DFT results

1. fcc Xe (Fm-3m): HSE12 calculated VBM–CBM gap 7.8 eV [experiment: band gap 9.3 eV (exciton series limit in absorption and reflection)]
2. YZrSbO6 (#149): M06-SX calculated VBM–CBM gap 5.5 eV
3. 4H-SnS2, pressurized to 2 GPa: DD-RSH-CAM calculated VBM–CBM gap 2.1 eV [experiment: SnS2 (4-layer polytype, P63mc) at ambient pressure: band gap 2.22 eV (optical absorption)]
4. CaPbC2O6 (R-3): HSE06 hybrid DFT calculated VBM–CBM gap 5.6 eV
5. Rb2AgYF6 (#225): TPSS calculated VBM–CBM gap 3.3 eV
6. K2MgC2O6 (#166): DFT (PBEsol) calculated VBM–CBM gap 4.0 eV
7. C38H22 (P21/c), at 2 GPa: MS1 calculated VBM–CBM gap 1.4 eV
8. CoAs2O6 (#162): B1WC calculated VBM–CBM gap 3.3 eV
9. ordered GeSe0.25Te0.75 (#8): DFT-LDA calculated VBM–CBM gap 0.3 eV
10. K2In3 (#139): DFT-LDA calculated VBM–CBM gap 0.0 eV
11. SrCuSe2 (#63), (001) plane strained biaxially by +1.2%: r2SCAN meta-GGA calculated VBM–CBM gap 0.0 eV
12. CoPtNi2Si5 (#44): HSE06 hybrid DFT calculated VBM–CBM gap 0.0 eV